DFT results

Crystal, Symmetry, Case, Functional, Remark, Result, measured
dilithium peroxide, P42/mmc, -, HSE06, -, calculated energy gap 0.00 eV, "LiO (P63/mmc): optical gap 3.0 eV (powder, 295 K, UV/Vis diffuse reflectance)"
Cu2ZnGeSe2STe, P1, -, r2SCAN, -, frequency of the highest optical mode at Γ in the computed cell 315.9 cm^-1; energy relative to the composition-weighted average of Cu2ZnGeS3Te and Cu2ZnGeSe3Te in their Cm forms 3.543 meV per atom, -
lanthanum fluoride sulfide, P63/mmc, -, B1WC, doubtful: it includes the strain energy of another functional's geometry, total energy with respect to the P4/nmm structure 30.46 meV per atom, -
MgBe4SSe4, I-4m2, -, PBEsol, -, elastic modulus C33 124.7 GPa; elastic modulus C44 37.26 GPa; ν_H 0.282; longitudinal sound speed in the polycrystalline material 5.740 km s⁻¹; v_t (polycrystal) 3.161 km s⁻¹; θ_D from the mean sound velocity 401.1 K, -
In2AlP2As, P3m1, -, PET-MAD-S 1.6 (machine-learned potential), -, compression modulus 66 GPa, -
Cs4AuCuAs2, C2/m, at 2 GPa, PBEsol+D3, -, atomic volume 30.0 Å^3/atom, -
Sc2TiAl, Fm-3m, -, r2SCAN, doubtful, atomic volume 20.5 Å^3/atom, -
RbKZn2P2, P-3m1, -, PET-OMAD-S (machine-learned potential), -, compression modulus 39 GPa, -
ScInAl2N4, C2/m, +1% biaxial strain in the (001) plane, TASK, -, calculated energy gap 2.74 eV, -
AlB2N3, Imm2, at 4 GPa, BEEF-vdW, -, atomic volume 7.3 Å^3/atom, -
MgTeO4, I-4, on the lattice of MgSeO4, PBEsol, without LO-TO splitting, highest Γ-point phonon frequency 819 cm^-1, -
CsI2, C2/m, -2% biaxial strain in the (100) plane, r²SCAN+D3(BJ), -, calculated energy gap 1.83 eV, -
KLi2BiS4, I-42m, -, r²SCAN+D4, doubtful: it includes the strain energy of another functional's geometry, formation energy from the elements -0.94 eV per atom, -
Fe8Co2SnSi, I4/mmm, -, HSE06, -, mean density of states in a window of roughly ±0.4 eV centred on E_F 0.320 states/eV per atom; spin polarization near the Fermi level -19.12 %; maximum local spin moment 3.244 μ_B, -
NaLi2KI4, I-42m, -, r2SCAN, -, calculated energy gap 4.40 eV, -
CaPd3Au2, P6/mmm, -, MS-B86bl, -, atomic volume 18.8 Å^3/atom, -
ZrAuAgZn, Imm2, -, r2SCAN, -, mean density of states in a window of roughly ±0.4 eV centred on E_F 0.385 states/eV per atom; frequency of the highest optical mode at Γ in the computed cell 193.2 cm^-1, -
wurtzite carborundum, -, +0.8% uniaxial strain along [1-100], SCAN, -, atomic volume 10.4 Å^3/atom, unstrained SiC (P63mc): volume 10.34 Å³/atom (diffraction)
VMo2B2, P4/mbm, -, PBEsol, -, elastic modulus C33 566.4 GPa; elastic modulus C44 222.0 GPa; ν_H 0.230; longitudinal sound speed in the polycrystalline material 8.410 km s⁻¹; v_t (polycrystal) 4.982 km s⁻¹; θ_D from the mean sound velocity 747.2 K, -
Sc4PAsSb2, P2/m, -, HSE06, -, mean density of states in a window of roughly ±0.4 eV centred on E_F 0.125 states/eV per atom; Voigt–Reuss–Hill shear modulus 49.94 GPa; aggregate Young's modulus Y (VRH) 124.9 GPa; ν_H 0.251; longitudinal sound speed in the polycrystalline material 5.509 km s⁻¹; v_t (polycrystal) 3.178 km s⁻¹, -
Al4P2AsSb, Amm2, -, N12, -, electron band mass 0.28 m0, -
MgCu4Tl, F-43m, -, SG4, without LO-TO splitting, highest Γ-point phonon frequency 300 cm^-1, -
SrIr2O6, P-31m, +5.4% shear strain between [11-20] and [1-100], r2SCAN, doubtful, lowest zone-centre optic mode frequency (negative when imaginary) -124.5 cm^-1, -
ScNb2B6, P6/mmm, -, BEEF-vdW, -, lowest zone-centre optic mode frequency (negative when imaginary) 231.9 cm^-1, -
KLiZrF6, P312, -, PBEsol, -, lowest zone-centre optic mode frequency (negative when imaginary) 84.83 cm^-1; average high-frequency dielectric constant 2.022; direction-averaged n(0) 1.422; n_e − n_o -0.033, -
ZrPt2Se4Te2, P3m1, -, rVV10, -, elastic modulus C33 42.67 GPa; elastic modulus C44 19.89 GPa; ν_H 0.257, -
Nb3MoS8, R3m, +3% biaxial strain in the (0001) plane, r²SCAN+D3(BJ), -, mean density of states in a window of roughly ±0.4 eV centred on E_F 0.651 states/eV per atom; E_strained − E_unstrained 26.33 meV per atom; mean in-plane stress (negative in compression) 6.981 GPa, -
Ba2Ag5YSe5S, Cm, -, r2SCAN, -, formation energy from the elements -1.20 eV per atom, -
kesterite copper zinc tin selenide, -, "+1% biaxial strain in the (100) plane, other dimensions held", PBEsol, without LO-TO splitting, highest Γ-point phonon frequency 215 cm^-1, "unstrained Cu2ZnSnSe4 (I-4): highest zone-centre phonon 236 cm⁻¹ (powder, Raman)"
TaGa, P21/m, -, HSE06, -, atomic volume 16.2 Å^3/atom, -
Cd2OTe, I-42d, -1.5% biaxial strain in the (001) plane, PBEsol, -, mean density of states in a window of roughly ±0.2 eV centred on E_F 0.121 states/eV per atom; E_strained − E_unstrained 1.165 meV per atom; mean in-plane stress (negative in compression) -0.550 GPa, -
YAgSn, P-6m2, -, HSE06, -, calculated energy gap 0.00 eV, -